crystal & space group & system & experiment & functional & K$_{0}$ [GPa] \\
\hline
half-Heusler SnAuSc & No. 216 & - & - & PBE & 90 \\
TiWNb2Co8 & P3m1 & - & - & SevenNet-0 (machine-learned potential) & 213 \\
TaRuP2 & Pmm2 & - & - & PET-MAD-S 1.6 (machine-learned potential) & 201 \\
cubic TiBaO$_{3}$ & - & Pmmm initial structure & bulk modulus = 200 GPa (cubic perovskite) & PBE & 163 \\
Nb$_{2}$ZrHfO$_{8}$ & No. 6 & - & - & MACE-MPA-0 (machine-learned potential) & 150 \\
AlRuLa$_{2}$O$_{6}$ & No. 225 & - & - & MACE-MPA-0 (machine-learned potential) & 192 \\
ThFe2 & Fd-3m & - & - & PBEsol & 117 \\
Al$_{6}$CuNi$_{5}$ & No. 65 & - & - & MACE-MPA-0 (machine-learned potential) & 165 \\
half-Heusler MgCuBi & F-43m & - & - & PBE & 57 \\
Sn$_{3}$Ge$_{2}$C$_{9}$ & No. 160 & - & - & PET-OMat-S (machine-learned potential) & 112 \\
TiSr$_{2}$GeO$_{6}$ & No. 225 & - & - & SevenNet-l3i5 (machine-learned potential) & 168 \\
AlGaInP$_{3}$ & No. 20 & - & - & GFN1-xTB (tight binding) & 72 \\
SiZr$_{2}$TiO$_{8}$ & No. 82 & - & - & SevenNet-0 (machine-learned potential) & 197 \\
NbZrC$_{2}$ & No. 123 & - & - & PET-MAD-S 1.6 (machine-learned potential) & 248 \\
ZrMoN2 & P4/mmm & - & - & MACE-MPA-0 (machine-learned potential) & 283 \\
AlInCu$_{2}$O$_{4}$ & No. 164 & - & - & WC & 151 \\
wurtzite ZnS & No. 186 & - & bulk modulus = 76 GPa (single crystal) & PET-MAD-S 1.6 (machine-learned potential) & 75 \\
Ga$_{2}$InP$_{2}$As & No. 119 & - & - & PET-OMat-S (machine-learned potential) & 64 \\
hexagonal BaBr$_{2}$ & - & - & BaBr2 (Pnma): bulk modulus = 38.6 GPa & PET-OMAD-S (machine-learned potential) & 31 \\
Cu$_{2}$PtO$_{4}$ & No. 88 & - & - & PET-MAD-S 1.6 (machine-learned potential) & 129 \\
AlInYN$_{3}$ & No. 156 & - & - & PBE & 176 \\
PdNi2 & P-3m1 & - & - & PET-OMat-S (machine-learned potential) & 187 \\
WGe2SiO8 & Immm & - & - & PET-MAD-S 1.6 (machine-learned potential) & 247 \\
Al$_{3}$GaIn$_{2}$N$_{6}$ & No. 159 & - & - & PET-MAD-S 1.6+D3(BJ) (machine-learned potential) & 188 \\
Al$_{4}$CuAg & No. 123 & - & - & PET-OMAD-S (machine-learned potential) & 84 \\
BeSeO$_{4}$ & No. 82 & - & - & PBEsol & 30 \\
MoWVSi$_{6}$ & No. 42 & - & - & PET-MAD-S 1.6 (machine-learned potential) & 191 \\
antiperovskite PbCa$_{3}$O & - & - & - & PBE & 50 \\
Zn$_{2}$AgMn$_{3}$ & No. 65 & - & - & MACE-MPA-0 (machine-learned potential) & 96 \\
C & Fd-3m & - & bulk modulus = 420 GPa (diamond, single crystal) & PBE & 433 \\
Zn$_{4}$SSe$_{2}$Te & No. 156 & - & - & MACE-MPA-0 (machine-learned potential) & 53 \\
TiSiTaC$_{3}$ & No. 20 & - & - & PET-OMAD-S (machine-learned potential) & 193 \\